Computed values

1. monoclinic ScCsP2Se6 [Cm, #8]: r2SCAN+rVV10 net magnetization 0.0 Bohr magnetons per atom
2. monoclinic Ti3Cu2O8 [C2/m, #12], start: r²SCAN: spin-polarised G0W0 from r2SCAN (with r2SCAN+U's spin-orbit coupling added) E_g (r²SCAN+G₀W₀+SOC) 2.39 eV, conduction band edge spin splitting (r2SCAN+G0W0 with SOC) 0.00 eV, spin-orbit-corrected offset of the lowest empty d level above E_C in single-shot GW starting from r2SCAN 0.00 eV
3. antiperovskite Na3HTe, temperature: 900, bands: hse06, carriers: holes, doping: 19: AMSET without the carriers' screening of phonons (r2SCAN's bands fitted to HSE06's, with spin-orbit coupling) AMSET-calculated hole mobility μ_h at 900 K 1 cm²/Vs, AMSET hole mobility along the second-best axis at 900 K 1 cm²/Vs, ratio of POP to total scattering rate for holes in the pristine crystal at T = 900 K 94 %, polar optical phonon scattering rate of holes in the pure crystal at 900 K 1071.6 per ps, hole mobility at p = 10¹⁹ cm⁻³ and 900 K (AMSET) 1 cm²/Vs, AMSET electrical conductivity at 900 K for a hole concentration of 10¹⁹ cm⁻³ 2 S/cm
4. SnS [Ama2]: r2SCAN+rVV10 mean atomic volume 24 Å³ per atom; vs expt.: SnS (Pnma): volume 24.19 Å³/atom (diffraction)
5. cubic InY3N [Pm-3m, #221]: phonons alone in r2SCAN, at 300 K conduction-electron mean free path at room temperature calculated with r2SCAN plus any correction for spin-orbit interaction 9.8 nm, r2SCAN electron-phonon resistivity at room temperature, SOC-corrected where applicable 24.85 μΩ cm
6. tetragonal Ba2KSiO4F(100) [I4/mcm, #140]: r²SCAN E_surf 0.7 J m-2
7. trigonal Al2ScC2 [P-3m1, #164]: r2SCAN+D4 mean atomic volume 12 Å³ per atom
8. monoclinic TiAlYBaO6 [Cm, #8]: r²SCAN mean atomic volume 12 Å³ per atom